Fe3Si (space group Fm-3m), -2.4% uniaxial strain along [001], other dimensions held | HISS | total magnetic moment per atom: 2.04 μB/atom; vs experimental value: unstrained Fe3Si (Fm-3m): saturation moment per atom 1.2 μB (saturation magnetization)
Ba₂Sc₂AsP (space group Imma, No. 74) | DFT (PBEsol) | cell volume per atom: 31.2 Å³ per atom
Ti₂S₃ (space group R3̄m, No. 166) | DFT-LDA (remark: without LO-TO splitting) | maximum zone-center phonon frequency (no LO-TO splitting): 401 1/cm
K₂ZrH₆ (space group P6̄2m, No. 189) | WC | incompressibility: 38 GPa
MgIn₃O (space group Pm3̄m, No. 221) | r2SCAN meta-GGA | lowest zone-centre optic mode frequency (negative when imaginary): -124.8 1/cm
HfTa₂WO₁₀ (space group P4mm, No. 99), sheared by +1.8% between the [110] and [001] axes | WC | computed electronic band gap: 1.75 eV
Cd₂ZnHgTe₄ (space group Pm, No. 6) | DFT (PBEsol) | cell volume per atom: 32.6 Å³ per atom
Sc₂SnSiO₇ (space group Cm, No. 8) | MACE-MPA-0 (machine-learned potential) | incompressibility: 117 GPa
chalcopyrite CuAlTe₂, (100) in-plane biaxial strain of +1.5% | HSE06 hybrid DFT | computed E_g (direct): 2.144 eV | E_strain: 2.724 meV/atom | mean in-plane normal stress in the tension-positive convention: 1.035 GPa; vs experimental value: unstrained CuAlTe2 (I-42d): band gap 2.06 eV
zinc blende GaAs (space group F4̄3m, No. 216) | DFT (PBEsol) | cell volume per atom: 22.7 Å³ per atom; vs experimental value: volume 22.59 Å³/atom (diffraction)
Li₂BaP₂ (space group I4/mmm, No. 139) | HSE06 hybrid DFT | computed electronic band gap: 0.79 eV
BaPdCuGa (space group R3m, No. 160) | r2SCAN meta-GGA | cell volume per atom: 23.3 Å³ per atom
KScS2 (space group P-3m1) | DFT-LDA | lowest zone-centre optic mode frequency (negative when imaginary): 105.2 1/cm
AlB2-type YB₂ | PET-OMAD-S (machine-learned potential) | arithmetic mean of the Voigt and Reuss shear moduli: 139.6 GPa | Hill-averaged Young's modulus: 321.5 GPa | C11: 329.1 GPa | C12: 50.50 GPa | C13: 78.29 GPa | C33: 312.6 GPa
MgZr₆Al (space group P4/mmm, No. 123) | DFT (PBEsol) | cell parameter a: 4.381 angstrom | lattice constant c: 8.724 angstrom | ρ: 5.937 g cm⁻³ | average nearest-neighbor distance: 3.060 angstrom
Ti₃Co (space group Immm, No. 71), sheared by +4.5% between the [100] and [001] axes | MEAM (force field) (remark: doubtful: it relaxed to a cell whose proportions differ from the given one's by over 8%) | E_strain: 6.868 meV/atom | shear stress σ_s: 3.244 GPa
MgLaCu₂ (space group Fm3̄m, No. 225), (111) in-plane biaxial strain of +3.6% | HSE06 hybrid DFT (remark: without LO-TO splitting) | maximum zone-center phonon frequency (no LO-TO splitting): 234 1/cm
Al₃GaN₄ (space group P6₃mc, No. 186) | TM | computed electronic band gap: 3.63 eV; vs experimental value: Al3GaN4 (alloy, P63mc): band gap 5.2 eV (film, doped, 295 K, photoluminescence)
LiYSe₂ (space group P4/mmm, No. 123) | PET-MAD-S 1.6 (machine-learned potential) | formation energy from the elements: -1.89 eV per atom
Cs₂AuBr (space group P4/mmm, No. 123), in the unit cell of Cs₂AuCl | DFT (PBEsol) | computed electronic band gap: 2.12 eV
Ti₂NbSb (space group Ama2, No. 40) | TM (remark: doubtful: it includes the strain energy of another functional's geometry) | formation energy from the elements: -0.46 eV per atom
KLiRbIrH₆ (space group F4̄3m, No. 216) | r2SCAN meta-GGA | conduction-band effective mass: 0.49 m₀
Ca₂Pt₃Ag (space group R3̄m, No. 166) | r2SCAN meta-GGA | ρ: 11.12 g cm⁻³ | average nearest-neighbor distance: 2.879 angstrom | cell parameter a: 5.485 angstrom | lattice constant c: 13.30 angstrom | avg. NN distance at the Ag site (6 neighbors): 2.724 angstrom
Ca2ThS4 (space group Cmmm) | r2SCAN meta-GGA | mean clamped-ion dielectric constant: 4.505 | direction-averaged n(0): 2.122